DFT results

Q: What does DFT (r2SCAN) give for IST (Immm) (external pressure of 1.5 GPa)?
A: The atomic volume is 28.6 A^3/atom.

Q: What does GW (G₀W₀@r2SCAN) give for SnGe4SiN8 (R3m)?
A: The calculated electronic band gap is 2.74 eV.

Q: What does DFT (LDA) give for KBSiS4 (I-4)?
A: The calculated electronic band gap is 3.38 eV.

As measured, ZrB2 (P6/mmm) has a resistivity of 9.2 μΩ cm (298 K) and a resistivity of 10 μΩ cm (AlB2-type hexagonal, ceramic, 300 K, four-probe ac resistivity).
Task: estimate the DFT (PBEsol) result for AlB2-type zirconium diboride (P6/mmm).
Answer: e-ph resistivity at 300 K (I ∥ ab) 4.495 μΩ cm, phonon resistivity ρph parallel to c at T = 300 K 5.616 μΩ cm, dimensionless electron–phonon coupling λel-ph 0.114 and 300 K electron mean free path 50.49 nm

Task: estimate the hybrid DFT (HSE06) result for ordered Sn0.125Si0.375Ge0.5 (R3m).
Answer: calculated electronic band gap 0.45 eV

Q: What does TM give for HfTi2Ru (P4/mmm)?
A: The atomic volume is 16.7 A^3/atom.

Task: estimate the rVV10 result for Zr2Pt2Se7Te (P3m1).
Answer: ΔHf -0.82 eV atom⁻¹

In the lab, Cu2ZnSnSe4 (tetragonal, I-4) shows a band gap of 1.0 eV.
Q: What does hybrid DFT (HSE06) give for CZTSe (I-42m)?
A: The calculated electronic band gap is 0.62 eV.

Task: estimate the DFT (PBEsol) result for Pt3CuAl2 (P3m1).
Answer: ρ_calc 13.42 g cm⁻³, mean NN distance 2.555 Å, lattice parameter along the a axis 2.817 Å, c-axis length 12.65 Å and mean bond length between the Pt site and its 12 nearest neighbours 2.749 Å

Task: estimate the HISS result for VRh (Cmmm) (remark: without LO-TO splitting).
Answer: highest-frequency Γ mode without LO–TO splitting 386 cm^-1

Experiment gives unstrained GaN (P63mc) a volume of 11.52 Å³/atom (diffraction).
Q: What does PET-OMat-S (machine-learned potential) give for hexagonal gallium nitride (+1.2% strain applied along the [11-20] axis)?
A: The atomic volume is 11.8 A^3/atom.

Q: What does DFT (PBEsol) give for Hf3AuAl3Si2 (P-62m)?
A: The lowest zone-center optical phonon frequency (negative if imaginary) is 73.95 cm^-1, the e-ph resistivity at 300 K (I ∥ ab) is 125.3 μΩ cm, the phonon resistivity ρph parallel to c at T = 300 K is 136.7 μΩ cm, the dimensionless electron–phonon coupling λel-ph is 1.159 and the 300 K electron mean free path is 3.095 nm.